Simulation summary

Calculations on ordered Hf<sub>0.25</sub>Zr<sub>0.25</sub>Ti<sub>0.5</sub>O<sub>2</sub> (space group P2, No. 3) with PBEsol yield a formation energy per atom of -3.35 eV per atom.

With MACE-MPA-0 (machine-learned potential), we obtain for L12-ordered NiPt<sub>3</sub> (-1.2% (110) biaxial strain) an energy difference ΔE with respect to the unstrained lattice of 4.490 meV atom⁻¹ and an average in-plane stress (tensile positive) of -4.057 GPa.

Calculations on Cr1 Hf1 N2 (space group P3m1, No. 156) (at the lattice parameters of HfWN<sub>2</sub>) with PBE yield a total magnetic moment per atom of 0.60 Bohr magnetons per atom.

Calculations on cubic LuH<sub>2</sub> with PBE yield a volume per atom of 10.5 Å³ per atom. In experiments on LuH2 (Fm-3m), the volume is 10.62 Å³/atom (diffraction).

Calculations on ordered Hf<sub>0.5</sub>Zr<sub>0.25</sub>Ti<sub>0.25</sub>O<sub>2</sub> (space group Pmm2, No. 25) (-2% (001) biaxial strain) with PBE yield a CBM effective mass of 1.44 m₀.

With PBEsol, we obtain for CuPt-ordered Ga2PAs (space group R3m) (+1.5% uniaxial strain along [11-20]) (remark: without LO-TO splitting) an ω<sub>max</sub>(Γ) of 356 cm^-1.

With PBE, we obtain for Ba2HfZrO6 (space group P4/mmm) (on the lattice of Sr2HfZrO6) a calculated bandgap of 3.41 eV.

With SCAN, we obtain for LuAl3O6 (space group R3) (remark: doubtful) a hole effective mass m<sub>h</sub>* harmonically averaged over directions of 2.374 m₀.

With r2SCAN, we obtain for B2 FeCo an electronic DOS in a window of about ±0.2 eV centered on the Fermi energy of 0.362 states/eV per atom, an avg. Fermi velocity v<sub>F</sub> of 5.727 10⁵ m/s, a spin polarization near the Fermi level of -23.54 % and a maximum local spin moment of 3.048 Bohr magnetons. As measured, it has an ordered moment of 3.05 μB (ordered CsCl type, for Fe, approximate).

With Stillinger-Weber (force field), we obtain for Hg1 S1 Te5 Zn5 (space group P3m1, No. 156) a bulk modulus K of 58 GPa.

With rev-vdW-DF2, we obtain for a sheet of CaH4ZnO4 (-0.5% biaxial strain in its plane) an energy difference ΔE with respect to the unstrained lattice of 0.224 meV atom⁻¹ and a mean normal membrane stress (tension positive) of -0.361 N/m.

Calculations on Bi2 Ca1 Mg2 (space group P-3m1, No. 164) (uniaxially strained by +1.5% along [0001]) with r2SCAN yield a hole effective mass m<sub>h</sub>* harmonically averaged over directions of 0.156 m₀, an energy difference ΔE with respect to the unstrained lattice of 1.234 meV atom⁻¹ and a σ (uniaxial, tension positive) of 0.905 GPa. Experimentally, unstrained Bi2 Ca1 Mg2 (P-3m1) has a hole mass of 0.46 m_e (single crystal, density-of-states mass from room-temperature Seebeck and Hall data).

With WC, we obtain for WMo2CrN4 (space group P3m1) (-0.5% biaxial strain in the (0001) plane) (remark: doubtful) a calculated bandgap of 0.00 eV.

Calculations on an ultrathin sheet of Bi2 S1 Se1 Te1 (+1.5% equibiaxial in-plane strain) with PBE+D3 yield a lowest optical phonon frequency at Γ (imaginary shown as negative) of 42.67 cm^-1.

Calculations on Fe1 Mn3 P4 (space group Pm, No. 6) (+1.5% (010) biaxial strain) with PBE yield a volume per atom of 11.9 Å³ per atom.

Calculations on Ca2SnZrO6 (space group Fm-3m) (at 5 GPa) with PET-MAD-S 1.6+D3(BJ) (machine-learned potential) (remark: without LO-TO splitting) yield an ω<sub>max</sub>(Γ) of 931 cm^-1.

With LAK, we obtain for Au1 Pd3 Sn2 (space group P-3m1, No. 164) (uniaxially strained by +2% along [1-100]) a calculated bandgap of 0.00 eV.

Calculations on Mn1 O3 Pt1 (space group R3c, No. 161) with r2SCAN (remark: doubtful: it includes the strain energy of another functional's geometry) yield a formation energy per atom of -1.15 eV per atom.

Calculations on Br1 Cd1 Sb1 Sn1 (space group Pmmn, No. 59) with PET-OMAD-S (machine-learned potential) yield a volume per atom of 27.3 Å³ per atom.

With PBE+D3(BJ), we obtain for S3 Se1 Sn1 Ti1 (space group P3m1, No. 156) (-1.5% (0001) biaxial strain) an energy difference ΔE with respect to the unstrained lattice of 5.324 meV atom⁻¹ and an average in-plane stress (tensile positive) of -2.505 GPa.

With PET-OMat-S (machine-learned potential), we obtain for Ru4Sn3Si (space group R3) a C<sub>44</sub> of 48.07 GPa, a Hill-averaged Poisson ratio of 0.334, a v<sub>L</sub> (polycrystal) of 4.767 km s⁻¹, a transverse acoustic velocity v<sub>T</sub> in polycrystalline form of 2.379 km s⁻¹ and an elastic Debye temperature θ<sub>D</sub> of 311.7 K.

Calculations on Ni1 Pd2 Zn1 (space group P4/mmm, No. 123) (at the lattice parameters of NiCu<sub>2</sub>Zn) with AM05 yield an electronic DOS in a window of about ±0.2 eV centered on the Fermi energy of 0.970 states/eV per atom, an avg. Fermi velocity v<sub>F</sub> of 3.239 10⁵ m/s, a spin polarization near the Fermi level of -8.62 % and a maximum local spin moment of 0.299 Bohr magnetons.

Calculations on Co1 Cs2 F6 Na1 (space group Fm-3m, No. 225) with HSE06 yield a maximum local spin moment of 3.279 Bohr magnetons.

Calculations on Mg3 Se1 Te2 (space group Imm2, No. 44) (+2.25% (010) biaxial strain) with CHGNet 0.3.0 (machine-learned potential) yield a lowest optical phonon frequency at Γ (imaginary shown as negative) of 40.73 cm^-1.

Calculations on CaIn (space group Pm-3m) with PBEsol+SOC (remark: doubtful) yield an electronic DOS in a window of about ±0.2 eV centered on the Fermi energy of 0.489 states/eV per atom.

With PBE, we obtain for Cu2 In1 O4 Sc1 (space group P2/m, No. 10) (under biaxial strain of +1% in the (001) plane, other dimensions fixed) an energy difference ΔE with respect to the unstrained lattice of 1.777 meV atom⁻¹ and an average in-plane stress (tensile positive) of 2.329 GPa.

Calculations on AlB2-type TiB2 (space group P6/mmm) with PET-OMat-S (machine-learned potential) yield a bulk modulus K of 248 GPa. In experiments on TiB2 (P6/mmm), the bulk modulus is 244 GPa.

With PET-OMat-S (machine-learned potential), we obtain for AlScO3 (space group Pm-3m) a volume per atom of 9.7 Å³ per atom. In the lab, AlScO3 (Pnma) shows a volume of 9.30 Å³/atom (diffraction).

With r2SCAN, we obtain for C3 Ge5 (space group R3m, No. 160) (at a pressure of 2 GPa) a calculated bandgap of 0.00 eV.

With PBEsol, we obtain for FeNiB2 (space group Amm2) (-2% uniaxial strain along [010]) a distance from Ni to its farthest first-shell neighbor of 2.124 Å and a mean ε<sub>trans</sub> of 0.626 %.

Calculations on Bi1 Sb1 Se1 Te2 (space group Cm, No. 8) (uniaxially strained by -2.4% along [100]) with PBE+D3(BJ) yield a volume per atom of 30.5 Å³ per atom.

Calculations on ordered InTe<sub>0.25</sub>Se<sub>0.5</sub>S<sub>0.25</sub> (space group P3m1, No. 156) (P3m1 configuration, 12% heteroatomic pairs) with r²SCAN+D3(BJ)-ATM yield a CBM effective mass of 0.11 m₀.